First-principles data

ZrSi₃O₈ (Cmmm) was studied in TM, where its theoretical energy band gap equals 2.94 eV.
Within non-SCC DFTB+LJ (tight binding), C₂₈H₁₈N₆ (P-1) is found to have a theoretical energy band gap of 0.62 eV.
SiO₂ (silica) (P6₃22) was studied in LDA, where its theoretical energy band gap equals 5.39 eV. When SiO2 (P3221) is measured, the optical gap is 8.5 eV (the onset of absorption, not the exciton's peak, at 80 K, by optical absorption, on a single crystal).
Within r2SCAN, Nb₅Mn₄Ru (P4/mmm) (biaxially strained by +3% in the (001) plane) is found to have a theoretical energy band gap of 0.00 eV.
TiAs₂O₆F₂ (P-3m1) (in the TiP₂O₆F₂ lattice) was studied in rev-vdW-DF2, where its theoretical energy band gap equals 2.56 eV.
Zn4Cd6SeSTe8 (P1) (-0.5% biaxial strain in the (001) plane) was studied in PBEsol+D3, where its theoretical energy band gap equals 0.75 eV.
CaFe₂BiO₆ (R3) (FM spin arrangement) was studied in HSE06, where its theoretical energy band gap equals 0.00 eV.
Within PBEsol, Ag₃AuHg₂O₈ (P-1) (-2% [100] uniaxial strain) is found to have a theoretical energy band gap of 0.60 eV.